Simulation summary

crystal & symmetry & functional & heat of formation [eV atom⁻¹] & experiment \\
\hline
Sr2GaNbO6 & R-3m & r²SCAN+rVV10 & -3.0 & - \\
Lu$_3$As$_2$Te & No. 164 & r²SCAN+rVV10 & -1.6 & - \\
Sr2Ru2Ge & Immm & r²SCAN & -0.1 & - \\
IrTeI & No. 156 & r²SCAN+rVV10 & -0.2 & - \\
CaIn$_2$ & No. 194 & r²SCAN & -0.6 & - \\
Ac$_2$H & No. 160 & r²SCAN+rVV10 & -0.3 & - \\
Cs$_2$TlBiF$_6$ & No. 148 & r²SCAN+rVV10 & -2.6 & - \\
CaBO2(OH) & P21 & r²SCAN & -2.6 & - \\
Sr$_2$Th$_2$Cu$_4$Si & No. 164 & r²SCAN & -0.2 & - \\
YCoB$_2$ & No. 62 & r²SCAN & -0.5 & - \\
TiNb$_3$ & No. 63 & r²SCAN & 0.0 & - \\
CsPd$_5$TlTe$_2$ & No. 123 & r²SCAN+rVV10 & -0.5 & - \\
ZnF2 & I4/m & r²SCAN & -2.5 & ZnF2 (P42/mnm): formation enthalpy = -764.4 kJ/mol (298 K, fluorine bomb calorimetry) \\
perovskite MgCoH$_3$ & - & r²SCAN & -0.2 & - \\
Ga$_3$Si$_2$HSe$_3$ & No. 164 & r²SCAN+D4 & -0.4 & - \\
Si$_{15}$C$_{17}$ & No. 217 & r²SCAN & -0.2 & - \\
wolframite-type manganese tungsten oxide & - & r²SCAN & -2.3 & formation enthalpy = -1305 kJ/mol, or -2.254 eV/atom (monoclinic, 298 K) \\
NaCu$_2$Se$_2$ & No. 12 & r²SCAN+rVV10 & -0.5 & - \\
Hf$_2$SeS$_3$ & No. 166 & r²SCAN+rVV10 & -1.7 & - \\
Mg$_2$ZnAs$_2$ & No. 156 & r²SCAN & -0.6 & - \\
CdSn$_5$Te$_6$ & No. 160 & r²SCAN+rVV10 & -0.3 & - \\
Ca(N3)2 & Ccce & r²SCAN & -0.1 & Ca(N3)2 (orthorhombic, Fddd): formation enthalpy = 14 kJ/mol \\
SrCdPb6 & Fm-3m & GGA-PBE & -0.1 & - \\
RaHBr & No. 62 & r²SCAN & -1.6 & - \\
TlBO$_2$ (thallium(I) metaborate) & No. 4 & r²SCAN+rVV10 & -1.9 & - \\
SnSe (stannous selenide) & No. 107 & r²SCAN+rVV10 & -0.4 & SnSe (Pnma): formation enthalpy = -89.96 kJ/mol \\
KInAl2O4 & P213 & r²SCAN & -2.5 & - \\
4H-PbI2 & P63mc & rev-vdW-DF2 & -0.6 & PbI2 (P-3m1): formation enthalpy = -175.48 kJ/mol, or -0.60624 eV/atom (298 K) \\
LuCoC$_2$ & No. 129 & r²SCAN & -0.3 & - \\
Li2MgF4 & C2/m & rev-vdW-DF2 & -3.3 & - \\
Mg3Al2O6 & C2/m & HSE & -2.9 & - \\
GaSn$_8$Ge & No. 1 & r²SCAN & 0.0 & - \\